Simulation summary

Na2LiS3 (sodium lithium sulfide) (space group Amm2) by r²SCAN => hole effective mass (harmonic mean over directions) 0.892 mₑ
tetragonal perovskite BTO, uniaxial [100] strain of -1% by rigid-ion Morse (force field) (remark: doubtful) => mean atomic volume 12.8 Å3/atom; vs lab value: unstrained BaTiO3 (P4mm): volume = 12.81 Å³/atom (298 K, diffraction)